{"formula": "Ca2Na2SeTeF2", "sg": "P4mm", "xc": "vdW-DF3-opt2", "cell volume per atom [Å³ per atom]": 21}
{"formula": "PbCd2SeTe2", "sg": "Cm", "xc": "r2SCAN", "unit-cell parameter a [Å]": 15.44, "b-axis length [Å]": 4.539, "unit cell dimension c [Å]": 6.641, "theoretical density [g/cm³]": 5.830, "mean nearest-neighbor separation [Å]": 2.783, "lattice parameter β (conventional cell) [°]": 110.3}
{"formula": "Ba3Sc4O9", "sg": "R-3", "xc": "r2SCAN", "cell volume per atom [Å³ per atom]": 14}
{"formula": "RbBe2F5", "sg": "C2", "measured": "RbBe2F5 (P1): volume = 14.31 Å³/atom (diffraction)", "xc": "MS0", "cell volume per atom [Å³ per atom]": 14}
{"formula": "PbCdSnS3", "sg": "P3m1", "case": "+0.75% biaxial strain in the (0001) plane", "xc": "MS2", "strain energy per atom [meV per atom]": 0.670, "mean in-plane stress (negative in compression) [GPa]": 0.697}
{"formula": "BaCa2PBi", "sg": "P4mm", "xc": "WC", "remark": "doubtful: it includes the strain energy of another functional's geometry", "ΔEf [eV per atom]": -1.0}
{"formula": "MoTaNb2C2", "sg": "P3m1", "xc": "PBEsol", "wavenumber of the lowest-lying optical phonon at the Brillouin zone centre (negative if imaginary) [cm⁻¹]": 79.68, "ρph(300 K) in the ab plane [μΩ-cm]": 22.74, "ρph(300 K) along c [μΩ-cm]": 21.76, "EPC constant λ": 0.345, "300 K electron mean free path [nm]": 8.037}
{"formula": "ZnAlPS", "sg": "R3m", "xc": "PET-OMAD-S (machine-learned potential)", "ΔEf [eV per atom]": -0.7}
{"formula": "Ba5In", "sg": "P4/mmm", "case": "+2.4% biaxial strain in the (100) plane, other dimensions held", "xc": "HSE06", "density of electronic states g(E) within roughly 0.2 eV on either side of the Fermi level [states/eV per atom]": 1.185, "strain energy per atom [meV per atom]": 5.411, "mean in-plane stress (negative in compression) [GPa]": 0.603}
{"formula": "ordered BeHg2Te0.5Se2.5", "sg": "Cm", "case": "-4.5% biaxial strain in the (001) plane", "xc": "PET-OMAD-S+D3(BJ) (machine-learned potential)", "remark": "without LO-TO splitting", "ω_max(Γ) [cm⁻¹]": 563}
{"formula": "Cs2AgCl7", "sg": "I4/mmm", "xc": "LDA", "ΔEf [eV per atom]": -1.4}
{"formula": "TiVCSi", "sg": "Pmm2", "xc": "PBEsol", "ΔEf [eV per atom]": -0.3}
{"formula": "wadsleyite (dimagnesium silicate)", "measured": "formation enthalpy = -2147 kJ/mol (powder, 298 K, drop-solution calorimetry)", "xc": "r2SCAN", "ΔEf [eV per atom]": -3.0}
{"formula": "ScBiO3", "sg": "Cc", "case": "-3% biaxial strain in the (001) plane", "xc": "PBE0", "calculated band gap [eV]": 4.7}
{"formula": "TaFeRh2", "sg": "P4/mmm", "xc": "PBEsol", "polycrystalline longitudinal sound velocity [km/s]": 5.575, "transverse acoustic velocity vT in polycrystalline form [km/s]": 3.149, "θD from elastic constants [K]": 436.2}
{"formula": "MoTiCN", "sg": "P2/m", "xc": "PET-OMat-S (machine-learned potential)", "remark": "without LO-TO splitting", "ω_max(Γ) [cm⁻¹]": 659}